First-principles data

When defect chalcopyrite CdAl2Se4 (I-4) is calculated with an optimally tuned hybrid with spin-orbit coupling, the theoretical band gap is 3.63 eV. Experimentally, it has a band gap of 3.08 eV (13 K, optical energy gap).

When TiS3 (P21/m) is calculated with r2SCAN+D4 with independent particles and HSE06's gap, the spread of the onset of absorption between polarisations is 0.34 eV.

When Li2BeSiS4 (I-4) is calculated with HSE06, the theoretical band gap is 4.24 eV.

When Mg2Sb (P-3m1) is calculated with r2SCAN+rVV10, the hole mass in the heaviest direction is 1.34 mₑ, the holes' distance to the next band at their edge is 1.34 eV, the electrons' least distance to the next band, among the states near their edge is 0.50 eV and the least vertical distance from the holes' band to the next, near its edge is 1.24 eV.

When SrPo6Te2 (P4/nmm) is calculated with r2SCAN, the formation energy is -0.42 eV/atom.

When TiVMoB2 (Pmc21) is calculated with r2SCAN, the magnetic moment is 0.00 μB/atom.

We ran r2SCAN+rVV10 on K2AuAs (Cmcm) and found that its density is 5.08 g/cm³, its energy above competing phases is -58 meV/atom and its cohesive energy is 2.78 eV/atom.

When K2Si2O5 (Cc) (gap: G0W0) is calculated with G0W0@r2SCAN, the theoretical least direct gap by G0W0, before the exciton is 7.97 eV.